r2SCAN gives stannite CuZn2GaS4 (+2% axial strain along [001] at fixed cross-section) a calculated smallest direct gap of 1.651 eV.
GW (G0W0@PBE) gives cubic boron nitride in F-43m (at 1.5 GPa) (remark: doubtful: the pseudopotential, basis or grid may have caused an error) a calculated smallest direct gap of 10.88 eV. In the lab, BN (hexagonal (layered), P63/mmc) shows a smallest direct gap of 6.42 eV (film, 300 K, photocurrent excitation spectroscopy).
PET-OMat-S (machine-learned potential) gives orthorhombic W2VN3 in Pmn2_1 a volume per atom of 9.8 Å^3/atom.
PBE+D3(BJ) gives monoclinic BiSbNb2Cl16 in C2 ([010] axis strained uniaxially by +3%) a strain energy Es of 0.601 meV atom⁻¹ and an axial stress under uniaxial loading (tensile positive) of 0.284 GPa.
PET-OMat-S (machine-learned potential) predicts that Magnéli phase V5O9 in P-1 has a volume per atom of 10.7 Å^3/atom. In the lab, it shows a volume of 9.99 Å³/atom (diffraction).
PBEsol predicts that cubic BaSnO3 in Pm-3m has a total energy with respect to the Imma structure of 0.00 meV atom⁻¹.
LDA gives wurtzite gallium mononitride (at 4 GPa) a calculated smallest direct gap of 2.105 eV. In experiments on GaN (wurtzite, P63mc) at ambient pressure, the band gap is 3.45 eV (298 K).
PBEsol gives HfSnO4 in Cmmm (-2% uniaxial strain along [010]) a longest O–neighbour distance in the first coordination sphere of 2.075 angstrom and a mean strain normal to the load axis of 0.248 %.
RPBE gives rhombohedral ordered PbHf0.5Zr0.5O3 in R3m (at 3 GPa) a calculated smallest direct gap of 3.091 eV.
PBEsol gives monoclinic InGa5As3Sb3 in Cm a compression modulus of 56 GPa.
r2SCAN predicts that rhombohedral ZrW3C4 in R-3m has a heat of formation of -0.12 eV atom⁻¹.
PBEsol predicts that trigonal GaB3N2As2 in P3m1 has a D_calc of 5.202 g cm⁻³, an avg. NN distance rNN of 1.848 angstrom, a unit-cell edge length a of 3.151 angstrom, a unit cell dimension c of 10.39 angstrom and a mean distance between the arsenic site and the 4 closest atoms of 2.006 angstrom.